According to DFT (PBEsol), Sr$_{2}$Ag$_{3}$Al [Cm] (remark: without LO-TO splitting) has a highest phonon wavenumber at q = 0 (without LO–TO splitting) of 233 cm-1. According to HSE06 hybrid DFT, YHOSe [P2$_{1}$/m] (-1.5% (001) biaxial strain) (remark: without LO-TO splitting) has a highest phonon wavenumber at q = 0 (without LO–TO splitting) of 3702 cm-1. At the DFT (PBEsol) level, AlB$_{5}$N$_{6}$ [R3] (remark: without LO-TO splitting) shows a highest phonon wavenumber at q = 0 (without LO–TO splitting) of 1050 cm-1. According to HSE03, MgMnCo$_{2}$ [P4/mmm] (remark: doubtful: it relaxed to a cell whose proportions differ from the given one's by over 8%; without LO-TO splitting) has a highest phonon wavenumber at q = 0 (without LO–TO splitting) of 246 cm-1. At the HSE06 hybrid DFT level, Pt$_{2}$AgGa$_{2}$ [P$\bar{3}$m1] (remark: without LO-TO splitting) shows a highest phonon wavenumber at q = 0 (without LO–TO splitting) of 207 cm-1. At the DFT-LDA level, Sc$_{2}$SbTe [R$\bar{3}$m] (remark: without LO-TO splitting) shows a highest phonon wavenumber at q = 0 (without LO–TO splitting) of 231 cm-1. At the DFT (PBEsol) level, In$_{4}$AsPBi$_{2}$ [I$\bar{4}$] (ε$_{biax}$ = +1.5% in the (001) plane, all other strains zero) (remark: without LO-TO splitting) shows a highest phonon wavenumber at q = 0 (without LO–TO splitting) of 279 cm-1. At the r2SCAN meta-GGA level, TaSi$_{2}$C$_{3}$ [P3m1] ([0001] axis strained uniaxially by +1%) (remark: without LO-TO splitting) shows a highest phonon wavenumber at q = 0 (without LO–TO splitting) of 785 cm-1. According to DFT (PBEsol), Ti$_{2}$TaMo$_{3}$ [P4mm] (remark: without LO-TO splitting) has a highest phonon wavenumber at q = 0 (without LO–TO splitting) of 269 cm-1. According to PET-MAD-S 1.6 (machine-learned potential), HfZr$_{2}$Co$_{3}$Zn$_{3}$In$_{3}$ [Imm2] (remark: without LO-TO splitting) has a highest phonon wavenumber at q = 0 (without LO–TO splitting) of 228 cm-1. According to rVV10, Ga$_{2}$AlTe$_{3}$ [C2/m] (+2.4% axial strain along [010] at fixed cross-section) (remark: without LO-TO splitting) has a highest phonon wavenumber at q = 0 (without LO–TO splitting) of 346 cm-1. According to SevenNet-0 (machine-learned potential), K$_{5}$H$_{4}$F [R$\bar{3}$m] (shear strain of +3.6% between the [0001] and [11$\bar{2}$0] directions) (remark: without LO-TO splitting) has a highest phonon wavenumber at q = 0 (without LO–TO splitting) of 692 cm-1. At the DFT (PBEsol) level, tantalum pentoxide [Cmmm] (remark: without LO-TO splitting) shows a highest phonon wavenumber at q = 0 (without LO–TO splitting) of 855 cm-1. According to DFT (PBEsol), Rb$_{2}$PtSe$_{2}$ [Immm] (ε$_{biax}$ = +3.6% in the (100) plane, all other strains zero) (remark: without LO-TO splitting) has a highest phonon wavenumber at q = 0 (without LO–TO splitting) of 212 cm-1. According to r2SCAN+D3(BJ), RbMgTlF$_{4}$ [I4mm] (remark: without LO-TO splitting) has a highest phonon wavenumber at q = 0 (without LO–TO splitting) of 451 cm-1. According to PET-OMat-S (machine-learned potential), CaF2-type chromium dioxide (remark: without LO-TO splitting) has a highest phonon wavenumber at q = 0 (without LO–TO splitting) of 566 cm-1. Experiment gives CrO2 (P42/mnm) a highest zone-centre phonon of 682 cm⁻¹ (polarized Raman spectroscopy). At the CHGNet 0.3.0+D3(BJ) (machine-learned potential) level, SrBi$_{2}$O$_{4}$ [R$\bar{3}$m] (remark: without LO-TO splitting) shows a highest phonon wavenumber at q = 0 (without LO–TO splitting) of 631 cm-1. According to r2SCAN meta-GGA, Sn$_{5}$GeSi$_{3}$C$_{3}$ [Cm] (remark: without LO-TO splitting) has a highest phonon wavenumber at q = 0 (without LO–TO splitting) of 576 cm-1. At the HSE06 hybrid DFT level, ZnCd$_{3}$SSe$_{2}$Te [Cm] (+3% axial strain along [010] at fixed cross-section) (remark: without LO-TO splitting) shows a highest phonon wavenumber at q = 0 (without LO–TO splitting) of 255 cm-1. According to r2SCAN+D3(BJ)-ATM, Cs$_{2}$GeF$_{2}$Cl$_{4}$ [I4/mmm] (remark: without LO-TO splitting) has a highest phonon wavenumber at q = 0 (without LO–TO splitting) of 589 cm-1. According to DFT (PBEsol), InGa$_{5}$PAs$_{5}$ [P3m1] (remark: without LO-TO splitting) has a highest phonon wavenumber at q = 0 (without LO–TO splitting) of 351 cm-1. According to PET-OMAD-S+D3(BJ) (machine-learned potential), Bi4Te3S3 [Pmn21] (+0.75% shear strain between [010] and [100]) (remark: doubtful: it relaxed to a cell whose proportions differ from the given one's by over 8%; without LO-TO splitting) has a highest phonon wavenumber at q = 0 (without LO–TO splitting) of 255 cm-1. According to r2SCAN+D3(BJ), Hf$_{2}$SnSSe$_{5}$ [Cm] (+3% axial strain along [010] at fixed cross-section) (remark: without LO-TO splitting) has a highest phonon wavenumber at q = 0 (without LO–TO splitting) of 285 cm-1. At the PET-OMat-S (machine-learned potential) level, Mg$_{2}$ZnSi [Amm2] (remark: without LO-TO splitting) shows a highest phonon wavenumber at q = 0 (without LO–TO splitting) of 308 cm-1. According to DFT (PBEsol), ζ′-Au$_{5}$Sn (+1.5% axial strain along [0001] at fixed cross-section) (remark: without LO-TO splitting) has a highest phonon wavenumber at q = 0 (without LO–TO splitting) of 132 cm-1. According to r2SCAN meta-GGA, cubic indium phosphide [F$\bar{4}$3m] (+2% (110) biaxial strain) (remark: without LO-TO splitting) has a highest phonon wavenumber at q = 0 (without LO–TO splitting) of 288 cm-1. In experiments on unstrained InP (zinc blende, F-43m), the highest zone-centre phonon is 305 cm⁻¹ (single crystal, 300 K, Raman scattering). According to r2SCAN meta-GGA, enargite-type copper thiophosphate (+1.6% (001) biaxial strain) (remark: without LO-TO splitting) has a highest phonon wavenumber at q = 0 (without LO–TO splitting) of 485 cm-1. As measured, unstrained Cu3PS4 (Pmn21) has a highest zone-centre phonon of 539 cm⁻¹ (298 K, A' mode, IR and Raman). At the r2SCAN meta-GGA level, NbPt$_{2}$ [Immm] ([010] axis strained uniaxially by +2%) (remark: without LO-TO splitting) shows a highest phonon wavenumber at q = 0 (without LO–TO splitting) of 188 cm-1. According to DFT (PBEsol), CaY$_{2}$SnO [P4/mmm] (remark: without LO-TO splitting) has a highest phonon wavenumber at q = 0 (without LO–TO splitting) of 384 cm-1. According to r2SCAN meta-GGA, GeSi$_{6}$C [R3m] (remark: without LO-TO splitting) has a highest phonon wavenumber at q = 0 (without LO–TO splitting) of 743 cm-1. At the r2SCAN meta-GGA level, B$_{5}$P$_{3}$Sb$_{2}$ [R3m] (+2% (0001) biaxial strain) (remark: without LO-TO splitting) shows a highest phonon wavenumber at q = 0 (without LO–TO splitting) of 785 cm-1. According to DFT (PBEsol), BaTiAs2 [P63/mmc] (on the lattice of BaHfAs2) (remark: without LO-TO splitting) has a highest phonon wavenumber at q = 0 (without LO–TO splitting) of 229 cm-1.